Formula & Symmetry & Case & measured & Theory & Remark & Result \\
\hline
FeSi-type RuSi & P213 & Tc substituting for Ru, 1 in 16 & undoped RuSi (P213): band gap 0.31 eV (activated resistivity) & r2SCAN+D3(BJ) & - & theoretical max. energy gap near E$_{F}$ 0.220 eV; theoretical ε(lowest unoccupied) − ε(highest occupied) 0.000 eV \\
FrLuO$_{2}$ & P6$_{3}$/mmc, No. 194 & neutral $\mathrm{V_{Lu}}$ center, 32 atoms/cell & - & DFT (r2SCAN) & doubtful: the cell's symmetry or starting geometry may have kept it from a lower structure & theoretical max. energy gap near E$_{F}$ 2.873 eV; theoretical ε(lowest unoccupied) − ε(highest occupied) 0.000 eV \\
BaGaTaO$_{5}$ & C2/c, No. 15 & $\mathrm{Cl_{O}}$ center (site 1 of 3), sublattice concentration 1/20 & - & hybrid DFT (HSE06) & - & theoretical max. energy gap near E$_{F}$ 4.872 eV; theoretical ε(lowest unoccupied) − ε(highest occupied) 0.000 eV \\
molybdenite (moly disulfide) & P6$_{3}$/mmc, No. 194 & - & - & rVV10 & - & theoretical max. energy gap near E$_{F}$ 0.826 eV; theoretical ε(lowest unoccupied) − ε(highest occupied) 0.826 eV \\
Sn$_{5}$Ge$_{6}$Si$_{5}$ & P1, No. 1 & neutral $\mathrm{Sn_{Ge}}$ center (site 5 of 6), 32 atoms/cell & - & hybrid DFT (HSE06) & - & theoretical max. energy gap near E$_{F}$ 0.294 eV; theoretical ε(lowest unoccupied) − ε(highest occupied) 0.294 eV \\
K$_{2}$N$_{2}$O$_{5}$ & P1, No. 1 & - & - & DFT (r2SCAN) & - & theoretical max. energy gap near E$_{F}$ 2.899 eV; theoretical ε(lowest unoccupied) − ε(highest occupied) 2.899 eV \\
MgCd3Se2Te2 & Amm2 & - & - & DD-RSH-CAM & - & theoretical max. energy gap near E$_{F}$ 2.029 eV; theoretical ε(lowest unoccupied) − ε(highest occupied) 2.029 eV \\
chalcostibite CuSbS2 & Pnma & Hf substituting for Sb, 1 in 8 & CuSbS2 (Pnma): optical gap 1.4 eV (taken as an indirect edge, at an unstated temperature, by diffuse reflectance, on a powder) & hybrid DFT (HSE06) & - & theoretical max. energy gap near E$_{F}$ 0.806 eV; theoretical ε(lowest unoccupied) − ε(highest occupied) 0.000 eV \\
K$_{3}$Ag$_{3}$Sb$_{2}$ & R-3m, No. 166 & neutral $\mathrm{K_{i}}$ center, 32 atoms/cell & - & DFT (r2SCAN) & - & theoretical max. energy gap near E$_{F}$ 1.400 eV; theoretical ε(lowest unoccupied) − ε(highest occupied) 0.000 eV \\
B4P2AsSb & P-4m2 & - & - & hybrid DFT (HSE06) & - & theoretical max. energy gap near E$_{F}$ 1.338 eV; theoretical ε(lowest unoccupied) − ε(highest occupied) 1.338 eV \\
PdPt$_{3}$S$_{4}$ & P4$_{2}$/m, No. 84 & $\mathrm{As_{S}}$ center, sublattice concentration 1/16 & - & TASK & - & theoretical max. energy gap near E$_{F}$ 0.686 eV; theoretical ε(lowest unoccupied) − ε(highest occupied) 0.000 eV \\
trigermanium tetranitride & I4$_{1}$/amd, No. 141 & $\mathrm{Cu_{Ge}}$ center (4-fold site), sublattice concentration 1/12 & - & DFT (r2SCAN) & - & theoretical max. energy gap near E$_{F}$ 2.025 eV; theoretical ε(lowest unoccupied) − ε(highest occupied) 0.000 eV \\
Li$_{2}$CuAsS$_{4}$ & I-42m, No. 121 & $\mathrm{Sb_{S}}$ center, sublattice concentration 1/20 & - & r2SCANh & - & theoretical max. energy gap near E$_{F}$ 1.274 eV; theoretical ε(lowest unoccupied) − ε(highest occupied) 1.274 eV; cell spin magnetic moment 1 μ_B; maximum local spin moment 0.309 μ_B \\
Ga$_{3}$Al$_{2}$BAs$_{6}$ & C2, No. 5 & neutral $\mathrm{V_{Al}}$ center (site 1 of 2), 72 atoms/cell & - & hybrid DFT (HSE06) & - & theoretical max. energy gap near E$_{F}$ 1.196 eV; theoretical ε(lowest unoccupied) − ε(highest occupied) 0.000 eV \\
β-NaFeO2-type magnesium tin nitride & - & $\mathrm{Nb_{Sn}}$ center, sublattice concentration 1/8 & undoped MgSnN2 (alloy, Fm-3m): band gap 2.3 eV & hybrid DFT (HSE06) & - & theoretical max. energy gap near E$_{F}$ 2.442 eV; theoretical ε(lowest unoccupied) − ε(highest occupied) 0.000 eV \\
ZnTa2SO5 & P1 & middle pair & - & hybrid DFT (HSE06) & - & theoretical max. energy gap near E$_{F}$ 3.713 eV; theoretical ε(lowest unoccupied) − ε(highest occupied) 3.713 eV \\